DFT results

Mg<sub>6</sub>SSe<sub>4</sub>Te (P3m1, trigonal) by MACE-MPA-0 (machine-learned potential) (remark: without LO-TO splitting) → top zone-centre optical mode 351 1/cm
SrCu<sub>2</sub>S<sub>2</sub> (I4/mmm, tetragonal), same cell size and shape as BaCu<sub>2</sub>S<sub>2</sub> by r2SCAN → bulk elastic modulus 54 GPa
Te<sub>2</sub>MoO<sub>9</sub> (P4/mmm, tetragonal) by CHGNet 0.3.0 (machine-learned potential) → volume per atom 14.2 A^3/atom
InBPAs (R3m, rhombohedral) by LDA (remark: without LO-TO splitting) → top zone-centre optical mode 729 1/cm
Pt<sub>3</sub>Li<sub>3</sub>Sn<sub>2</sub> (Pmm2, orthorhombic) by PBEsol (remark: doubtful: it includes the strain energy of another functional's geometry) → formation enthalpy -0.41 eV atom⁻¹
Zn2SeTe (R3m), -1.2% biaxial strain in the (0001) plane by AM05 → calculated bandgap energy 0.65 eV; vs experiment: unstrained ZnSe0.5Te0.5 (alloy, F-43m): band gap = 2.3 eV
Si<sub>5</sub>C<sub>3</sub>Ge<sub>2</sub> (R3m, rhombohedral), +1.12% shear deformation between [0001] and [1-100] by PBEsol → DOS within ~0.2 eV of E<sub>F</sub> 0.233 states/eV per atom, E<sub>strained</sub> − E<sub>unstrained</sub> 0.112 meV per atom, shear stress τ 0.274 GPa
ordered In<sub>0.5</sub>Ga<sub>0.5</sub>Sb (P3m1, trigonal), +1% axial strain in the [11-20] direction by PET-OMat-S (machine-learned potential) → volume per atom 33.5 A^3/atom
SnO, sheet, +0.8% biaxial strain in its plane by MACE-MPA-0 (machine-learned potential) (remark: without LO-TO splitting) → top zone-centre optical mode 410 1/cm
L12 FePt3 (Pm-3m) by LDA (remark: not the ground state) → volume per atom 14.0 A^3/atom; vs experiment: volume = 14.42 Å³/atom (diffraction)
orthorhombic CoTe<sub>2</sub> (Pnnm, orthorhombic) by LDA → volume per atom 20.7 A^3/atom; vs experiment: volume = 21.60 Å³/atom (diffraction)
WNbN2Br2 (P-6m2) by PBE → DOS within ~0.2 eV of E<sub>F</sub> 0.737 states/eV per atom
Mo<sub>3</sub>S<sub>4</sub>Se<sub>2</sub>, ultrathin sheet, strained +1% along both in-plane axes by LDA → ⟨d<sub>NN</sub>⟩ 2.409 Å, thickness t measured between outermost atomic centres 3.247 Å, shortest Se nearest-neighbour distance 2.502 Å, longest center-to-vertex distance in the Se coordination polyhedron 2.507 Å
TiSe<sub>2</sub>, ultrathin sheet, strained -0.5% along both in-plane axes by PBEsol → DOS within ~0.2 eV of E<sub>F</sub> 0.319 states/eV per atom, E<sub>strained</sub> − E<sub>unstrained</sub> 0.325 meV per atom, mean in-plane stress (σ<sub>xx</sub> + σ<sub>yy</sub>)/2 (negative in compression) -0.369 N/m
NaBiPb2O6 (P4mm) by HSE06@PBE → calculated bandgap energy 1.35 eV
HfRu<sub>2</sub>IrO<sub>8</sub> (P2/m, monoclinic) by LDA → DOS within ~0.4 eV of E<sub>F</sub> 0.546 states/eV per atom
FeCoSi<sub>4</sub> (R-3m, rhombohedral) by PBEsol → lattice constant a 3.780 Å, cell parameter along the c axis 18.49 Å, density ρ 4.945 g/cm3, ⟨d<sub>NN</sub>⟩ 2.312 Å, shortest Si nearest-neighbour distance 2.312 Å, longest center-to-vertex distance in the Si coordination polyhedron 2.318 Å
ordered CdSe<sub>0.25</sub>Te<sub>0.75</sub> (P-4m2, tetragonal) by rVV10 (remark: doubtful: it includes the strain energy of another functional's geometry) → formation enthalpy -0.39 eV atom⁻¹
TiSiC<sub>2</sub> (P3m1, trigonal), +3% axial strain in the [1-100] direction by PET-OMAD-S (machine-learned potential) → volume per atom 11.8 A^3/atom
Pd<sub>2</sub>Au<sub>3</sub>Cd<sub>2</sub>Si<sub>3</sub> (P2/m, monoclinic) by PBEsol → volume per atom 17.1 A^3/atom
ordered W<sub>0.5</sub>Mo<sub>0.5</sub>SSe (P-6m2, hexagonal), +1% strain along the [1-100] axis, no transverse cell relaxation by LDA → calculated bandgap energy 0.42 eV; vs experiment: W0.5Mo0.5SSe (alloy, P63/mmc): optical gap = 1.74 eV (nanostructure, UV-Vis absorbance)
ordered BeSe<sub>0.75</sub>S<sub>1.25</sub> (P1, triclinic) by LDA → formation enthalpy -0.48 eV atom⁻¹
RuNb<sub>4</sub> (I4/mmm, tetragonal), pressurized to 3 GPa by PBE → DOS within ~0.2 eV of E<sub>F</sub> 1.100 states/eV per atom
InGa3Al2N6 (Cm) by PBE → calculated minimum vertical band gap 1.617 eV
TaNbCN (P3m1, trigonal), +1.5% axial strain in the [0001] direction by LDA → DOS within ~0.2 eV of E<sub>F</sub> 0.584 states/eV per atom, mean magnitude of the group velocity on the Fermi surface 3.788 10⁵ m/s
Nb3VSe6 (P6322), +1.5% uniaxial strain along [1-100] by PBEsol → DOS within ~0.4 eV of E<sub>F</sub> 0.209 states/eV per atom, spin polarization near E<sub>F</sub> 61.89 %, largest single-site spin moment (m<sub>max</sub>) 1.750 μ_B, E<sub>strained</sub> − E<sub>unstrained</sub> 1.966 meV per atom, uniaxial stress σ (positive in tension) 2.278 GPa
HfV<sub>2</sub>Si<sub>3</sub> (Cmmm, orthorhombic), same cell size and shape as HfTi<sub>2</sub>Si<sub>3</sub> by PW91 → calculated bandgap energy 0.00 eV
Cu3AsSe4 (I-42m), -1% biaxial strain in the (001) plane by PET-OMat-S (machine-learned potential) → E<sub>strained</sub> − E<sub>unstrained</sub> 0.957 meV per atom, direction-averaged in-plane stress σ<sub>ip</sub> (positive for tension) -0.687 GPa
wurtzite CuI by PBE+D3(BJ) → calculated bandgap energy 1.27 eV; vs experiment: CuI (F-43m): band gap = 3.0 eV
RuIr3O8 (R-3), -1.6% biaxial strain in the (0001) plane by SCAN (remark: doubtful) → DOS within ~0.4 eV of E<sub>F</sub> 0.576 states/eV per atom
CsKSnCl<sub>6</sub> (F-43m, cubic), -2.4% axial strain in the [001] direction by rev-vdW-DF2 → electron band mass 0.46 m₀
MnFeCo<sub>6</sub> (P4/mmm, tetragonal) by MEAM (force field) → bulk elastic modulus 200 GPa